Computed values

Crystal & Symmetry & Case & Functional & Calculated electronic band gap [eV] & measured \\
\hline
Sn$_3$Se$_4$S$_2$ & - & nanosheet, in-plane uniaxial ε = -1%, ⊥ shortest lattice translation & GLLB-SC & 1.91 & - \\
cubic perovskite BaTiO$_3$ & - & using the PbTiO$_3$ cell parameters & GW (G₀W₀@PBE) & 3.13 & unstrained BaTiO3 (Pm-3m): band gap = 3.41 eV (thermal gap from high-temperature equilibrium conductivity (above 600 C), conductivity minimum vs PO2) \\
YLuCl$_6$ & - & nanosheet, in-plane strain: +3%, biaxial & HSE06@PBE & 6.94 & - \\
BiSbSe2Te & - & sheet & RPBE & 0.96 & - \\
B3 AlSb & - & +1.5% [001] uniaxial strain & GW (G₀W₀@PBE) & 1.64 & unstrained AlSb (F-43m): band gap = 1.6 eV \\
SrHfS$_3$ & P4mm & - & GW (G₀W₀@PBE) & 1.51 & - \\
ordered W$_{0.25}$Mo$_{0.75}$O$_3$ & Pm & +1% [100] uniaxial strain & vdW-DF-C09 & 1.51 & - \\
Y3InGa3AlN8 & Pm & - & HSE06@PBE & 2.14 & - \\